Tl2PbMo3Se4 in P21/m | r²SCAN | volume 27 Å³ per atom
yttrium tin selenide (Y2SnSe5) in Amm2, orthorhombic | r²SCAN+rVV10 | density 5.97 g/cm³ | energy above competing phases 147 meV/atom | cohesive energy 4.60 eV/atom | states at Fermi level 0.14 per eV per atom
Li2MnOSe in I4/mmm, tetragonal, element: Mn | r²SCAN+U+V | mean U by linear response in r2SCAN 5.16 eV | mean V to the ligands by linear response in r2SCAN 0.28 eV
barium chromium oxide (BaCrO2) in Cmcm, orthorhombic | r²SCAN | density 5.46 g/cm³ | cohesive energy 5.20 eV/atom
strontium chromium rhodium oxide (Sr3CrRh2O9) in P4/mmm, tetragonal | r²SCAN (remark: the magnetic order is undecided) | largest atomic moment 1.69 μB | magnetisation 0.03 T | size of the spin polarisation at Fermi level 87 % | lead of parallel spins over the best other order -24 meV per magnetic atom
LiBi2SbO6 in R3 | r²SCANh | energy of formation -1.5 eV per atom
brannerite-type MnV2O6 in C2/m, double counting: following, kelvin: 600 | PBEsol+DMFT at 600 K, paramagnetic | paramagnet's gap by DMFT 1.9 eV | paramagnet's largest lasting local moment along one axis by DMFT 4.7 μB | largest instantaneous local moment along one axis by DMFT 4.76 μB [measured: MnV2O6 (C2/m): band gap = 1.31 eV (powder, diffuse reflectance)]
cesium gold tin oxide (Cs3AuSn2O3) in P-3m1, trigonal | DD-r²SCANH with spin-orbit coupling | excess of the least direct gap over the band gap by DD-r2SCANH 0.00 eV